Computed values

Mg3Cd4S5Se2 (R3m); hybrid DFT (HSE06); calculated smallest direct gap: 2.572 eV
MgBiSbF12 (P1), +3% biaxial strain in the (001) plane, other dimensions held; HSE12; calculated smallest direct gap: 5.617 eV
PbSiO3 (Pm-3m), -4.5% (001) biaxial strain, out-of-plane dimension fixed; LC-ωPBE; calculated smallest direct gap: 8.381 eV
HfTi2GeO8 (P2/m); hybrid DFT (HSE06); calculated smallest direct gap: 3.429 eV
Al2NP (Cm), ε_[100] = -3%, uniaxial; hybrid DFT (HSE06); calculated smallest direct gap: 1.013 eV
B3NP2 (Imm2), ε_[010] = -1.5%, uniaxial; GFN1-xTB (tight binding); calculated smallest direct gap: 2.391 eV
Na4H2O2BrCl (Pm); LC-ωPBE; calculated smallest direct gap: 10.33 eV
Sr2BN2H (R-3m), using the Ba2BN2H cell parameters; M06-SX; calculated smallest direct gap: 3.859 eV
ZnIn2Se4 (P-42m), +2% biaxial strain in the (001) plane; DFT (PBEsol); calculated smallest direct gap: 0.815 eV [lab value: unstrained ZnIn2Se4 (phase not stated): smallest direct gap 2.0 eV]
LuTaO4 (I41/a); RS-DDH+SOC; calculated smallest direct gap: 6.736 eV
BaPbMgO2Br2 (Cm); hybrid DFT (HSE06); calculated smallest direct gap: 3.797 eV
Be2CdZn2S5 (R3m), +2% (11-20) biaxial strain; M06-SX; calculated smallest direct gap: 3.113 eV
BeCdSe2 (Cm), at 1 GPa; DFT (PBEsol); calculated smallest direct gap: 1.520 eV
Al2O3 (R3m), +2.4% biaxial strain in the (10-10) plane, other dimensions held; hybrid DFT (HSE06); calculated smallest direct gap: 5.636 eV; energy relative to the unstrained cell: 15.32 meV/atom; mean in-plane stress, positive in tension: 11.17 GPa [lab value: unstrained Al2O3 (α, R-3c): band gap 8.7 eV (single crystal)]
CaCu2Te2 (P-3m1); DFT (PBEsol); calculated smallest direct gap: 1.087 eV
CdIn2PbCl6 (R3); vdW-DF; calculated smallest direct gap: 2.767 eV
Ga4AlSb3As2 (Imm2); WC (remark: doubtful: the gap is so narrow that the bands may be crossed or inverted); calculated smallest direct gap: 0.073 eV
InGaS2Se (Cmc2_1), ε_[010] = -0.75%, uniaxial; GW (G₀W₀@r2SCAN); calculated smallest direct gap: 2.694 eV
Cd2Hg2ZnS5 (I-4m2), -1.5% (001) biaxial strain; PBEsol0; calculated smallest direct gap: 2.068 eV; energy relative to the unstrained cell: 1.947 meV/atom; mean in-plane stress, positive in tension: -0.894 GPa
β-CuCNS (P6_3mc); RS-DDH; calculated smallest direct gap: 4.084 eV [lab value: CuCNS (rhombohedral beta-CuCNS, R3m): smallest direct gap 3.84 eV (film, UV-vis absorption)]
KNbTe2 (P6_3/mmc); hybrid DFT (HSE06); calculated smallest direct gap: 1.017 eV
Ca2AgInTe4 (I-42m); DD-r2SCANH; calculated smallest direct gap: 2.555 eV
B4P2AsSb (P-4m2); MS0; calculated smallest direct gap: 1.323 eV
In3PAs2 (P3m1); hybrid DFT (HSE06); calculated smallest direct gap: 0.644 eV [lab value: In3PAs2 (alloy, F-43m): band gap 0.7 eV (0 K, transmission edge and photoluminescence)]